Calculated properties

We ran revPBE on a (10-10)-oriented slab of SiO2 (roughly 7 Å in thickness, outermost O sites occupied by S) and found that its electron affinity is 5.08 eV.
When the ordered PbS0.75Se0.25 (10-10) surface [R-3m] (thickness t = 4.9 Å) is calculated with DFT-PBE, the electron affinity is 3.35 eV.
When the 4H-SiC (10-10) surface [P63mc] (5.4 Å layer with hydrogen surface passivation) is calculated with DFT-r2SCAN, the electron affinity is 1.71 eV.
When the cotunnite-type CaH2 (010) surface (thickness t = 8.8 Å) is calculated with DFT-r2SCAN, the electron affinity is 0.92 eV.
When the (100) surface of InGa2Sb3 [I-4m2] (8.7 Å film) is calculated with DFT (LDA), the electron affinity is 4.24 eV.
We ran HSE06+D3(BJ) on the (010) surface of PbZnO2 [P21/m] (5.5 Å film) and found that its electron affinity is 2.17 eV.
We ran DFT (LDA) on a sheet of orthorhombic GeS [Pnma] (2 layers) and found that its electron affinity is 3.78 eV. As measured, GeS (Pnma) has an electron affinity of 4.11 eV (photoemission ionisation energy minus band gap).
When the (100) surface of SnSi2Ge3 [I-4m2] (8.1 Å film, hydrogen-capped) is calculated with DFT-PBEsol, the electron affinity is 3.56 eV.
When the In5NP3As (010) surface [Imm2] (thickness t = 8.2 Å) is calculated with DFT-r2SCAN, the electron affinity is 4.52 eV.
When the ordered Al0.5Ga0.5As (010) surface [Cm] (thickness t = 7.9 Å) is calculated with DFT-r2SCAN, the electron affinity is 3.73 eV.
When a nanosheet of MoSeTe [P-3m1] (1-layer-thick film) is calculated with HSE06@PBE (remark: doubtful), the electron affinity is 3.77 eV.
We ran DFT-r2SCAN on the Si2N2O (010) surface [Cmc21] (thickness t = 11.0 Å) and found that its electron affinity is 3.18 eV.
We ran DFT-PBE on the ordered Si1.5Ge0.5C (100) surface [C2] (thickness t = 10.2 Å) and found that its electron affinity is 4.60 eV.
When a nanosheet of CrBr3 [R-3] (1-layer-thick film) is calculated with rev-vdW-DF2, the electron affinity is 4.85 eV.
We ran DFT (LDA) on a nanosheet of rhombohedral Bi2Se3 (1-layer-thick film) and found that its electron affinity is 5.11 eV.
When an I dopant on a Se site (site 3 of 3) in a sheet of W2MoS3Se3 (doped with 11.1% iodine) is calculated with DFT-PBE (remark: doubtful), the electron affinity is 3.64 eV.